tetragonal SrLa2Te4 (I-42d) | HSE06 | calculated lowest direct bandgap: 1.92 eV
2H-GaP | HSE06 | calculated lowest direct bandgap: 2.17 eV [lab value: GaP (wurtzite, P63mc): band gap = 2.13 eV (nanostructure, 4 K)]
orthorhombic CsErCdTe3 (Cmcm) | HSE06 (remark: 4f levels left out) | calculated lowest direct bandgap: 2.26 eV
BaLaMgRuO6 (Cm) | HSE06 | calculated lowest direct bandgap: 2.57 eV
Ga3AlN4 (Pm) | HSE06 | calculated lowest direct bandgap: 3.72 eV | calculated band gap in the presence of spin-orbit coupling: 3.72 eV [lab value: Al0.25Ga0.75N (alloy, amorphous): optical gap = 4.1 eV (film, from transmission cutoff near 300 nm, UV-visible transmission); Ga3AlN4 (alloy, P63mc): band gap = 3.95 eV (film, 106 nm, 300 K, spectroscopic ellipsometry)]
tetragonal Zn2OSe (I-42d) | HSE06 | calculated lowest direct bandgap: 1.76 eV | density ρ: 5.63 g/cm^3 | ΔE vs. competing phases: 110 meV/atom
Ba2VCl6 (P21/c) | HSE06 | calculated lowest direct bandgap: 4.38 eV
tetragonal Cu4HfTe4 (I-42m) | HSE06 | calculated lowest direct bandgap: 2.29 eV | calculated band gap in the presence of spin-orbit coupling: 1.93 eV
RbCu2TaSe4 (Ama2) | HSE06 | calculated lowest direct bandgap: 2.65 eV | calculated band gap in the presence of spin-orbit coupling: 2.61 eV
ZnInAlTe4 (I-4) | HSE06 | calculated lowest direct bandgap: 1.91 eV
trigonal Th2N2Se (P-3m1) | HSE06 | calculated lowest direct bandgap: 2.45 eV
orthorhombic In4Te3 (Pnnm) | HSE06 | calculated lowest direct bandgap: 0.48 eV | calculated band gap in the presence of spin-orbit coupling: 0.44 eV [lab value: band gap = 0.48 eV]
GaAs | HSE06 | calculated lowest direct bandgap: 1.36 eV | calculated band gap in the presence of spin-orbit coupling: 1.24 eV [lab value: band gap = 1.42 eV (300 K, bulk), band gap = 1.4 eV (cubic, 298 K)]
Ag2BeSnSe4 (I-4) | HSE06 | calculated lowest direct bandgap: 1.41 eV
orthorhombic K2PbIn2O6 (Cmcm) | r²SCAN | calculated lowest direct bandgap: 2.27 eV
trigonal HfW2O8 (P-3m1) | HSE06 | calculated lowest direct bandgap: 5.40 eV | density ρ: 5.81 g/cm^3 | ΔE vs. competing phases: 11 meV/atom